{"formula": "C2H3AuClN", "sg": "P21/m", "case": "at 0.5 GPa", "xc": "HSE06+D3", "volume [Å³/atom]": 14.2}
{"formula": "Ti2GaC", "sg": "R3m", "case": "+2% uniaxial strain along [1-100], other dimensions held", "xc": "GGA-PBEsol", "N(E) within ~0.2 eV of EF [states/eV per atom]": 0.328, "mean Fermi speed [10⁵ m/s]": 4.371, "E(ε) − E(0) [meV/atom]": 5.198, "axial stress under uniaxial loading (tensile positive) [GPa]": 6.054}
{"formula": "tetragonal Mo1 W5", "sg": "P4/mmm", "xc": "DFT-LDA", "N(E) within ~0.2 eV of EF [states/eV per atom]": 0.513}
{"formula": "orthorhombic SrCuO₂", "case": "sheared by +2.25% between the [001] and [100] axes", "xc": "HSE06 hybrid DFT", "calculated bandgap [eV]": 0.00, "experimental value": "SrCuO2 (Cmcm): optical gap = 1.42 eV (roughly, for light polarised along the Cu–O chains, at 300 K, by optical absorption and photoreflectance, on a single crystal)"}
{"formula": "PCl5", "sg": "P4/nmm", "xc": "DFT-LDA", "remark": "doubtful: it includes the strain energy of another functional's geometry", "formation energy from the elements [eV atom⁻¹]": -0.75, "experimental value": "PCl5 (P4/n): formation enthalpy = -443.5 kJ/mol (298 K)"}
{"formula": "hexagonal Cu2 Nb1", "sg": "P6/mmm", "xc": "HSE06 hybrid DFT", "θD from the mean sound velocity [K]": 438.8}
{"formula": "monoclinic K4 O4 Th1", "sg": "C2/m", "xc": "GGA-PBEsol", "formation energy from the elements [eV atom⁻¹]": -2.09}
{"formula": "SnIn2GeP4", "sg": "Fmm2", "case": "+1.5% biaxial strain in the (001) plane", "xc": "r2SCAN meta-GGA", "N(E) within ~0.2 eV of EF [states/eV per atom]": 0.089, "E(ε) − E(0) [meV/atom]": 3.269, "half-trace of the in-plane stress tensor (compression negative) [GPa]": 1.483}